DFT results

Task: estimate the DFT-HSE06 result for the (10-10) surface of SrSiV2O8 (P-3) (9.2 Å film).
Answer: conduction band minimum below the vacuum level 4.81 eV

Q: What does r2SCAN+D3(BJ)-ATM give for the wolframite-type gallium niobate (0 0 1) surface (thickness t = 9.9 Å)?
A: The conduction band minimum below the vacuum level is 4.17 eV.

Task: estimate the DFT-HSE06 result for the (100) surface of CaZrV2O8 (I-4m2) (7.0 Å film).
Answer: conduction band minimum below the vacuum level 4.12 eV

Task: estimate the PBEsol+U+SOC result for a sheet of NiC4N2H8O4 (C2/m) (1 layer).
Answer: conduction band minimum below the vacuum level 2.90 eV

Q: What does SOGGA give for a two-dimensional crystal of ZnPbSeTe (P3m1, No. 156) (N = 3 layers) (remark: doubtful)?
A: The conduction band minimum below the vacuum level is 4.52 eV.

Q: What does HSE06+D3 give for a two-dimensional crystal of CuC₄NH₃I (P1̄, No. 2) (N = 2 layers)?
A: The conduction band minimum below the vacuum level is 3.20 eV.

Task: estimate the PBEsol+U result for the (1 1 0) surface plane of potassium lithium zinc oxide (KLiZnO₂) (C2/m, No. 12) (thickness t = 9.4 Å).
Answer: conduction band minimum below the vacuum level 1.96 eV

Task: estimate the HSEsol result for the point defect As_P in a sheet of germanium phosphide (GeP) (sublattice concentration 1/18).
Answer: conduction band minimum below the vacuum level 4.13 eV

When CsSnCl3 (Pm-3m) is measured, the electron affinity is 3.47 eV (film, IPES aligned with DFT DOS).
Task: estimate the DFT-r2SCAN result for the monoclinic cesium tin trichloride (0 0 1) surface (thickness t = 7.7 Å).
Answer: conduction band minimum below the vacuum level 2.67 eV

Q: What does DFT-PBEsol give for the GaZnAsS (112̄0) surface (R3m, No. 160) (thickness t = 9.8 Å)?
A: The conduction band minimum below the vacuum level is 3.87 eV.

Task: estimate the DFT-r2SCAN result for the (100) surface of PdTe5 (P2/m) (5.1 Å film).
Answer: conduction band minimum below the vacuum level 4.99 eV

Q: What does rVV10 give for a two-dimensional crystal of TiS₂I₂ (P1̄, No. 2) (1 monolayer)?
A: The conduction band minimum below the vacuum level is 5.16 eV.

Task: estimate the HISS+SOC result for the (112̄0) surface plane of magnesium beryllium zinc telluride (MgBeZnTe₃) (P3m1, No. 156) (thickness t = 6.4 Å).
Answer: conduction band minimum below the vacuum level 3.47 eV

Q: What does DFT-HSE06 give for the point defect Ga_Zn in a sheet of ZnSnSSe (sublattice concentration 1/9) (remark: doubtful: the run may have ended in a false, metastable or unconverged electronic or spin state)?
A: The conduction band minimum below the vacuum level is 3.80 eV.

Q: What does DFT-r2SCAN give for a two-dimensional crystal of In₂Si₂TeS₅ (remark: doubtful)?
A: The conduction band minimum below the vacuum level is 4.42 eV.

Task: estimate the DFT-HSE06 result for the Ge₃Si₂C (112̄0) surface (P3m1, No. 156) (thickness t = 3.7 Å).
Answer: conduction band minimum below the vacuum level 4.14 eV